DFT results

GFN1-xTB (tight binding) gives SiGe11 (P3m1) an average volume per atom of 24.1 Å³/atom.
PBE gives DyMnSi3 (Cmmm) an average volume per atom of 17.1 Å³/atom.
GFN1-xTB (tight binding) predicts that ordered Si0.5Ge0.5 (R-3m) (ε_biax = -1% in the (0001) plane) has an average volume per atom of 22.9 Å³/atom.
PBE gives K2MnS2 (Ibam) (remark: not the ground state) an average volume per atom of 27.7 Å³/atom. Experiment gives it a volume of 27.06 Å³/atom (diffraction).
r²SCAN predicts that NaSn3 (Pm-3m) has an average volume per atom of 26.1 Å³/atom.
PBE gives HfSi2O6 (C2) an average volume per atom of 16.2 Å³/atom.
LAK predicts that titanium dioxide (P4_2/nmc) (external pressure of 8 GPa) has an average volume per atom of 9.6 Å³/atom. In experiments on TiO2 (P42/mnm) at ambient pressure, the volume is 10.39 Å³/atom (300 K, diffraction).
PBEsol predicts that huntite-type YGa3B4O12 has an average volume per atom of 9.7 Å³/atom.
rev-vdW-DF2 gives VPt2Se6 (P-3m1) an average volume per atom of 20.8 Å³/atom.
PBE gives WOS (Cmmm) (uniaxial strain ∥ [100]: +1%) an average volume per atom of 14.6 Å³/atom.
PBE+U gives CsFeGeO4 (P6_3) an average volume per atom of 18.9 Å³/atom.
CHGNet 0.3.0 (machine-learned potential) predicts that ferric sulfide (R-3c) (ε_biax = +1.6% in the (0001) plane) has an average volume per atom of 13.9 Å³/atom.
PBE predicts that Sn2Si3CGe4 (R3m) (ε_biax = -1.5% in the (0001) plane) has an average volume per atom of 21.8 Å³/atom.
PBEsol predicts that Mn3Ir (P6_3/mmc) (ε_biax = -0.8% in the (11-20) plane) has an average volume per atom of 11.2 Å³/atom.
rigid-ion Morse (force field) predicts that ordered Zn2Sn0.5Si0.5O4 (I-4) has an average volume per atom of 12.4 Å³/atom.
PBEsol gives ZrTaTi2Si4 (Pmm2) an average volume per atom of 15.5 Å³/atom.